Computed values

Compound & Space group & Case & Functional & Remark & Result & experiment \\
\hline
MoNi$_{2}$ & I4/mmm & - & MACE-MPA-0 (machine-learned potential) & - & heat of formation 0.00 eV atom⁻¹ & - \\
Nb$_{2}$Fe & I4/mcm & substitutional Co on the Fe site, sublattice concentration 1/8 & DFT-PBEsol & - & density of states within about 0.4 eV of the Fermi energy 1.149 states/eV per atom & - \\
C15 NbCr2 & Fd-3m & Hf substituting for Cr, 25% Hf & v2-sregTM & - & density of states within about 0.4 eV of the Fermi energy 0.782 states/eV per atom & - \\
Ti$_{4}$CrAlC$_{2}$ & P-6m2 & substitutional Mg on the Ti site (site 1 of 2), x_Mg = 25% & LDA+SOC & - & density of states within about 0.4 eV of the Fermi energy 0.707 states/eV per atom; total magnetic moment per cell 2.462 μB; largest atomic spin magnetic moment 2.657 μB; largest magnitude of the atomic orbital moment μ$_{L}$ 0.026 μB & - \\
Ca2PtAl3 & P63/mmc & neutral Pt vacancy, 36-atom cell & DFT (LDA) & - & density of states within about 0.4 eV of the Fermi energy 0.429 states/eV per atom & - \\
Co$_{6}$Ni$_{5}$ & P-1 & - & DFT-PBEsol & - & mean atomic volume 10.4 Å³ per atom & - \\
ordered Hf$_{0.5}$Ti$_{0.5}$Ni & P2$_{1}$/m & (0 1 0) face, thickness t = 5.9 Å & DFT (r2SCAN) & - & average nearest-neighbour interatomic distance 2.457 Å; extent of the slab's atomic coordinates along the surface normal 4.039 Å; shortest interatomic distance 2.399 Å & - \\
ordered In$_{0.5}$Ga$_{0.5}$S & P6$_{3}$mc & 2D sheet, 2-layer & r2SCAN+D3(BJ) & - & average nearest-neighbour interatomic distance 2.429 Å; separation of the outermost nuclei along the surface normal 12.89 Å; average interlayer spacing 7.999 Å & - \\
K2AgAuS2 & Amm2 & - & MACE-MPA-0 (machine-learned potential) & - & mean atomic volume 26.5 Å³ per atom & - \\
ordered Si$_{0.5}$Ge$_{0.5}$ & Pnnm & - & rMS-RPBEl & doubtful: it includes the strain energy of another functional's geometry & heat of formation 0.03 eV atom⁻¹ & - \\
Co$_{3}$Ni$_{4}$Al$_{7}$ & P4mm & substitutional Fe on the Al site (site 1 of 7), x_Fe = 14.3% & v2-sregTM & - & spin polarisation in the vicinity of the Fermi level -17.07 %; largest atomic spin magnetic moment 2.912 μB & - \\
C40 CrSi2 & P6222 & Y substituting for Cr, 16.7% Y & DFT (r2SCAN) & - & calculated HOMO-LUMO energy gap ΔE$_{HL}$ 0.000 eV & - \\
Au$_{2}$GaSb & I-42d & (1 1 0) face, thickness t = 11.2 Å & DFT (r2SCAN) & doubtful: it includes the strain energy of another functional's geometry & specific surface energy 0.46 J/m² & - \\
UIrSi & Pnma & - & DFT (r2SCAN) & - & density of states within about 0.4 eV of the Fermi energy 0.997 states/eV per atom; spin polarisation in the vicinity of the Fermi level 32.38 %; largest atomic spin magnetic moment 1.828 μB & - \\
Zn$_{7}$S$_{3}$Te$_{4}$ & Imm2 & neutral S monovacancy (site 2 of 2), cell size N$_{atoms}$ = 28 & SCAN0 & - & calculated max. energy gap near E$_{F}$ 2.471 eV; calculated HOMO-LUMO energy gap ΔE$_{HL}$ 2.471 eV & - \\
Fe$_{2}$PtAu & P4/mmm & - & DFT (LDA) & doubtful: it includes the strain energy of another functional's geometry & heat of formation 0.02 eV atom⁻¹ & - \\
Y$_{2}$Cu$_{2}$P$_{3}$ & P-1 & neutral P on the Cu site (site 2 of 2), cell size N$_{atoms}$ = 28 & SOGGA & - & density of states within about 0.4 eV of the Fermi energy 0.242 states/eV per atom & - \\
La$_{2}$ScFeO$_{6}$ & P-1 & neutral Li interstitial, cell size N$_{atoms}$ = 30 & DFT-PBEsol & not the ground state & total magnetic moment per cell 14 μB; largest atomic spin magnetic moment 3.798 μB & - \\
ordered PbSnSe$_{0.75}$Te$_{1.25}$ & Cm & substitutional Bi on the Pb site (site 1 of 3), sublattice concentration 1/8 & DFT (r2SCAN) & - & energy of substitution 1.30 eV & - \\
ZrSnSe$_{3}$Te & Cc & - & rev-vdW-DF2 & - & calculated energy band gap 0.00 eV & - \\
AuAg2 & Fddd & Pd substituting for Au, 1 in 8 & TM & - & density of states within about 0.4 eV of the Fermi energy 0.309 states/eV per atom & - \\
InAlGaN3 & Pmn21 & - & PET-MAD-S 1.6+D3(BJ) (machine-learned potential) & - & bulk elastic modulus 180 GPa & - \\
TiRuFeGe & F-43m & (1 1 0) face, thickness t = 6.2 Å & DFT (r2SCAN) & doubtful & calculated energy band gap 0.00 eV & - \\
RhPtPdSn & Pmmm & - & DFT (LDA) & - & density of states within about 0.4 eV of the Fermi energy 0.790 states/eV per atom & - \\
Sr$_{2}$SbSnP & P-1 & substitutional Cd on the Sb site, sublattice concentration 1/6 & DFT (r2SCAN) & - & total magnetic moment per cell 1 μB & - \\
Ca2BiS & R-3m & (11-20) surface, 4.0 Å film & DFT (r2SCAN) & - & calculated energy band gap 0.00 eV & - \\
chalcopyrite zinc tin nitride & I-42d & (1 1 0) face, thickness t = 6.7 Å & AM05 & doubtful: it includes the strain energy of another functional's geometry & specific surface energy 1.66 J/m² & - \\
digallium pentatelluride & I4/m & substitutional Mo on the Ga site, sublattice concentration 1/8 & DD-r2SCANH & doubtful: the moment doesn't fit the electron count, so bands are partly filled on this k-mesh & calculated max. energy gap near E$_{F}$ 0.426 eV; calculated HOMO-LUMO energy gap ΔE$_{HL}$ 0.000 eV; total magnetic moment per cell 1.25 μB; largest atomic spin magnetic moment 1.107 μB & Ga2Te5 (I4/m): smallest direct gap 1.36 eV (film, optical absorption corrected for scattering) \\
Cs2CdAsH & P21/m & (100) surface, 14.5 Å film & DFT (r2SCAN) & - & E$_{vac}$ − E$_{VBM}$ 2.19 eV & - \\
2H-stannic sulfide & P-3m1 & substitutional Ta on the Sn site, sublattice concentration 1/9 & r2SCAN+D3(BJ) & - & energy of substitution -1.20 eV & - \\
Bi$_{3}$GaO$_{6}$ & P2$_{1}$/c & (0 0 1) face, thickness t = 8.1 Å & HISS+SOC & doubtful: it includes the strain energy of another functional's geometry & specific surface energy -0.06 J/m² & - \\
Pd$_{3}$Tl$_{2}$S$_{2}$ & R-3m & neutral S monovacancy, cell size N$_{atoms}$ = 28 & DFT-PBEsol & - & density of states within about 0.4 eV of the Fermi energy 0.545 states/eV per atom & - \\